Computed values

With HSE, we obtain for Sr2RuH6 in Fm-3m a theoretical smallest direct gap of 3.69 eV.
With r²SCAN, we obtain for SrMgZnN2 in No. 156 a theoretical smallest direct gap of 1.43 eV.
Calculations on ZrP2S6 in P42/m with HSE yield a theoretical smallest direct gap of 2.83 eV.
Calculations on NaCuHf(CN2)3 in No. 173 with r2SCANh yield a theoretical smallest direct gap of 2.74 eV, a theoretical band gap with SOC of 2.65 eV and a volumetric mass density of 4.09 g/cm^3.
With r²SCAN, we obtain for Na3Ca2Ti3O8 in R-3m a theoretical smallest direct gap of 0.53 eV.
Calculations on orthorhombic beryllium silicon nitride with HSE yield a theoretical smallest direct gap of 6.66 eV.
In the lab, BiBr (C2/m) shows a band gap of 0.26 eV (4.2 K, scanning tunnelling spectroscopy away from step edges). With HSE, we obtain for alpha-bismuth(I) bromide a theoretical smallest direct gap of 1.01 eV.
With r2SCANh, we obtain for BPS3 in R-3 a theoretical smallest direct gap of 4.16 eV, a volumetric mass density of 2.26 g/cm^3 and an energy above the convex hull of competing phases of -19 meV per atom.